According to vdW-DF-cx, Ca4 Pd3 Rh1 in P4/mmm, No. 123 has a density of states within about 0.4 eV of the Fermi energy of 0.406 states/eV per atom.

At the DFT (r2SCAN) level, the (010) surface of VHf3NbC5 in Imm2 (4.5 Å film) shows a vacuum work function of 3.10 eV.

At the SOGGA level, As1 Ca2 P1 Pd2 in Cm, No. 8 shows a density of states within about 0.4 eV of the Fermi energy of 0.451 states/eV per atom.

At the PET-MAD-S 1.6 (machine-learned potential) level, the point defect Se_i^{0} in Ca8 N4 Se1 in I-4m2, No. 119 (26-atom supercell, elemental reference states) shows an E_form of -4.06 eV.

According to r²SCAN+rVV10, TcBr3 in Pmmn has a cell length a of 6.008 Å, a b-axis lattice constant of 11.03 Å and a lattice parameter c of 6.373 Å. In the lab, it shows a = 5.972, b = 11.066, c = 6.387 Å (single crystal, single-crystal X-ray diffraction, on the paper's own axes).

At the v2-sregTM level, Pd1 Se1 in P4_2/mmc, No. 131 shows a density of states within about 0.2 eV of the Fermi energy of 0.322 states/eV per atom and a mean magnitude of the group velocity on the Fermi surface of 2.213 10⁵ m/s.

According to r²SCAN+SOC, a neutral Mo vacancy (site 1 of 3) in NbMo11Al4 in I-42m (32-atom cell) has a density of states within about 0.4 eV of the Fermi energy of 0.540 states/eV per atom.

According to hybrid DFT (HSE06), a (001)-oriented Mg1 Ti1 Zn1 surface in P4/nmm, No. 129 (slab thickness = 10.3 Å) has a density of states within about 0.2 eV of the Fermi energy of 0.351 states/eV per atom.

At the SOGGA level, the point defect Y_La in Au1 La2 Si2 Zn1 in P-6m2, No. 187 (substitution level 1/8) shows a density of states within about 0.4 eV of the Fermi energy of 0.662 states/eV per atom.

According to MACE-MPA-0 (machine-learned potential), Cu1 O1 S2 Sr2 in Immm, No. 71 has a polycrystalline shear modulus in the Voigt-Reuss-Hill approximation of 22.09 GPa, a Young's modulus E in the Hill approximation of 59.18 GPa, a highest zone-center phonon frequency of the computed cell of 350.5 cm-1, a Poisson's ratio (Voigt–Reuss–Hill average) of 0.339, a polycrystalline longitudinal sound velocity of 4.613 km/s and a polycrystalline transverse sound velocity of 2.275 km/s.

At the r²SCAN+rVV10 level, the point defect Pt_Ni in ilmenite NiTiO3 (substitution level 1/8) (remark: not the ground state) shows a total spin magnetic moment of the cell of 14 μ_B and a highest spin magnetic moment among all atomic sites of 1.664 μ_B.

According to hybrid DFT (HSE06), Cd4Zn4SSe7 in Pm has a computed largest Eg near the Fermi energy of 1.845 eV and a computed energy separation between the highest filled and lowest empty states of 1.845 eV.

According to hybrid DFT (HSE06), a (0001)-oriented film of Hf2 Se1 (about 12 Å thick, with titanium in place of the outermost hafnium) has a computed energy band gap of 0.00 eV.

According to rMS-RPBEl, N2 Ra1 in C2/c, No. 15 has a computed energy band gap of 0.00 eV.

According to PET-OMat-S (machine-learned potential), the point defect V_Co^{0} in Co2 Gd1 Si2 in I4/mmm, No. 139 (40-atom supercell, elemental reference states) has an E_form of 1.88 eV.

At the DFT (r2SCAN) level, the (001) surface of Zr2CrN3 in Immm (9.3 Å film) shows a vacuum work function of 3.30 eV.

At the vdW-DF3-opt1 level, CuAu-ordered CuInS2 shows a bulk modulus of 75 GPa. When CuInS2 (I-42d) is measured, the bulk modulus is 75 GPa.

According to DFT-PBEsol, Au1 Hf2 Ta1 in P4/mmm, No. 123 has a lowest ω_opt(Γ) (< 0 if imaginary) of 93.16 cm-1.

According to DFT-PBEsol, a (11-20)-oriented Co4 Fe1 Ni1 surface in P3m1, No. 156 (slab thickness = 7.4 Å) has a spin polarisation near the Fermi level of -70.08 % and a highest spin magnetic moment among all atomic sites of 2.889 μ_B.

At the DFT (LDA) level, a (110)-oriented Co2 Y1 Zr1 surface in P4/mmm, No. 123 (slab thickness = 9.0 Å) shows a density of states within about 0.2 eV of the Fermi energy of 0.872 states/eV per atom.

At the WC level, a (100)-oriented Ag1 La1 Se3 Sr1 surface in P2_1/m, No. 11 (slab thickness = 22.9 Å) shows an ionization energy of 4.94 eV.

According to HISS, a (11-20)-oriented Cl6 Cs1 Hg1 In1 surface in P312, No. 149 (slab thickness = 13.5 Å) has an ionization energy of 8.69 eV.

According to BEEF-vdW, the (100) surface of Nb2Pd in I4/mcm (9.5 Å film) (remark: doubtful: it includes the strain energy of another functional's geometry) has a γ_surf of 1.87 J m⁻².

At the BEEF-vdW level, Co1 Fe1 Pt2 in I4/mmm, No. 139 shows a net magnetic moment μ of 1.38 Bohr magnetons per atom.

At the r²SCAN+D4 level, a two-dimensional (2D) nanosheet of Ga2 S2 Te1 in R-3m, No. 166 (2 monolayers) shows an energy of cleavage of 0.29 J m⁻².

At the DFT (LDA) level, the point defect Pd_S in O3 S1 in P2_1/c, No. 14 (substitution level 1/8) (remark: doubtful: it includes the strain energy of another functional's geometry) shows a substitutional energy of 6.80 eV.

According to hybrid DFT (HSE06), VSnGe in P3212 has a mean atomic volume of 17.0 Å³/atom.

At the r²SCAN+D3(BJ) level, a (100)-oriented La4 Pt4 Sr1 surface in I4/m, No. 87 (slab thickness = 19.1 Å) shows a γ_surf of 0.91 J m⁻².

At the hybrid DFT (HSE06) level, a neutral O interstitial in CsScHgF6 in P312 (27-atom cell) shows a computed largest Eg near the Fermi energy of 4.736 eV and a computed energy separation between the highest filled and lowest empty states of 4.736 eV.

At the r²SCAN+D3(BJ)+SOC level, a (100)-oriented Ba1 Ga2 Pt2 surface in P4/nmm, No. 129 (slab thickness = 8.9 Å) shows a density of states within about 0.2 eV of the Fermi energy of 0.447 states/eV per atom.

According to HSE06+D3(BJ), a neutral Zn vacancy in ZnP2O4H4 in Pmma (44-atom cell, from the pure elements) (remark: doubtful: it includes the strain energy of another functional's geometry) has an E_form of 7.85 eV.

At the DFT-PBEsol level, a (110)-oriented film of Fe2 Rh1 Ti1 (about 8 Å thick, with manganese in place of the outermost iron) (remark: doubtful) shows a mean NN distance of 2.501 Å, a thickness excluding van der Waals radii of 6.486 Å and a minimum distance d_min from a substitution site to any atom in the rest of the slab of 2.491 Å.